Simulation summary

Task: estimate the DFT (r2SCAN) result for Fe2AlSi (No. 221).
Answer: atomic volume 10.8 Å³ per atom

Task: estimate the r2SCAN0 result for Ba7PbAl16O32 (No. 143).
Answer: atomic volume 14.6 Å³ per atom

Task: estimate the DFT (r2SCAN) result for Heusler Ni2ZrIn.
Answer: atomic volume 15.4 Å³ per atom

Q: What does HSE06+D3 give for DySeF (No. 62)?
A: The atomic volume is 20.7 Å³ per atom.

Q: What does r2SCAN+rVV10 give for SrRu2Sb2 (No. 139)?
A: The atomic volume is 22.4 Å³ per atom.

Task: estimate the hybrid DFT (HSE06) result for Sc2In4O9 (No. 165).
Answer: atomic volume 12.3 Å³ per atom

Task: estimate the DFT (r2SCAN) result for Gd2Ru3Al (No. 166).
Answer: atomic volume 18.2 Å³ per atom

Q: What does DFT (r2SCAN) give for La10Sn4O3 (I4/mmm)?
A: The atomic volume is 27.5 Å³ per atom.

Q: What does DFT (r2SCAN) give for Fe2Co5Si (Pbam)?
A: The atomic volume is 11.0 Å³ per atom.

Q: What does DFT (r2SCAN) give for Mg16Ag40Sn8F (No. 8) (non-spin-polarized)?
A: The atomic volume is 18.4 Å³ per atom.

Q: What does r2SCAN+rVV10 give for 10H-SiC (P3m1)?
A: The atomic volume is 10.3 Å³ per atom.
Measurements on it find a volume of 10.34 Å³/atom (diffraction).

Q: What does DFT (r2SCAN) give for La5Si3O13 (No. 176)?
A: The atomic volume is 14.2 Å³ per atom.

Q: What does r2SCAN+rVV10 give for SmGaTe2 (R-3m)?
A: The atomic volume is 31.5 Å³ per atom.

Q: What does DFT (r2SCAN) give for ErAsTe (Pnma)?
A: The atomic volume is 24.8 Å³ per atom.
As measured, ErAsTe (Pnma) has a volume of 24.27 Å³/atom (153 K, diffraction).

Q: What does r2SCAN+rVV10 give for Li15Ba2Al2 (R-3m)?
A: The atomic volume is 23.9 Å³ per atom.

Q: What does DFT (r2SCAN) give for Ba2Pb(AsO4)2 (No. 166)?
A: The atomic volume is 15.4 Å³ per atom.

Q: What does rev-vdW-DF2 give for NaTbO2 (No. 141)?
A: The atomic volume is 13.8 Å³ per atom.

Q: What does DFT (r2SCAN) give for T-gadolinium orthotantalate?
A: The atomic volume is 12.8 Å³ per atom.
In experiments on GdTaO4 (P2/c), the volume is 12.61 Å³/atom (diffraction).

Task: estimate the r2SCAN+U result for Ca16Cr15TaO48 (P-1).
Answer: atomic volume 10.6 Å³ per atom

Q: What does r2SCAN+rVV10 give for Lu2Sn2O7 (lutetium stannate) (No. 227)?
A: The atomic volume is 12.4 Å³ per atom.

Q: What does DFT (r2SCAN) give for LaCuSbO (P4/nmm)?
A: The atomic volume is 20.6 Å³ per atom.

Task: estimate the r2SCAN+rVV10 result for NiAs-type PtBi (P63/mmc).
Answer: atomic volume 22.7 Å³ per atom
Experimentally, it has a volume of 22.13 Å³/atom (diffraction).

Task: estimate the DFT (r2SCAN) result for MgZr2Cu (No. 123).
Answer: atomic volume 20.0 Å³ per atom

Task: estimate the DFT (r2SCAN) result for AgInW2O8 (silver indium tungsten oxide) (No. 13).
Answer: atomic volume 12.6 Å³ per atom
Experimentally, it has a volume of 12.95 Å³/atom (diffraction).